1. SbAs<sub>5</sub>S<sub>3</sub>Se<sub>6</sub> (Cm): r²SCAN+D3(BJ) V/N 23.1 Å3/atom
2. BaPd2InGe (P4/nmm): r²SCAN+D3(BJ)-ATM V/N 22.4 Å3/atom
3. InGa<sub>2</sub>P<sub>2</sub>Sb (Imm2): SevenNet-0 (machine-learned potential) V/N 25.2 Å3/atom
4. RbNiBr<sub>3</sub> (P6<sub>3</sub>/mmc): r²SCAN+rVV10 (remark: not the ground state) V/N 28.1 Å3/atom; vs expt.: volume 28.40 Å³/atom (diffraction)
5. Ga<sub>5</sub>NP<sub>4</sub> (I-4): hybrid DFT (HSE06) V/N 18.2 Å3/atom
6. ordered ScP<sub>0.5</sub>Sb<sub>0.5</sub> (C2/m): DFT-PBEsol V/N 21.0 Å3/atom
7. Mg<sub>2</sub>InPN<sub>4</sub> (Pmn2<sub>1</sub>): DFT-PBEsol V/N 11.9 Å3/atom
8. Zr4GaPN2 (P-6m2): PET-OMat-S (machine-learned potential) V/N 15.8 Å3/atom
9. HfZr2Se3Te3 (Cm): r²SCAN+D3(BJ) V/N 28.4 Å3/atom
10. HfTaSeTe<sub>3</sub> (Pm): r²SCAN+rVV10 V/N 27.5 Å3/atom
11. K2 Rb1 Sb3 Sn1 (No. 8): DFT-PBEsol V/N 38.2 Å3/atom
12. Mg<sub>2</sub>CdO<sub>3</sub> (Cc): MACE-MPA-0 (machine-learned potential) V/N 13.6 Å3/atom
13. Hf<sub>4</sub>ZrSSe<sub>9</sub> (Cm): r²SCAN+D3(BJ) V/N 24.9 Å3/atom
14. MnCoPd<sub>2</sub>Ni<sub>8</sub> (I4mm): MACE-MPA-0 (machine-learned potential) V/N 11.9 Å3/atom
15. PbSn<sub>2</sub>Te<sub>3</sub> (Immm): DFT-PBEsol V/N 31.9 Å3/atom
16. In<sub>3</sub>B<sub>2</sub>P<sub>2</sub>As<sub>3</sub> (Imm2): DFT-PBEsol (remark: doubtful: it relaxed to a cell whose proportions differ from the given one's by over 8%) V/N 20.5 Å3/atom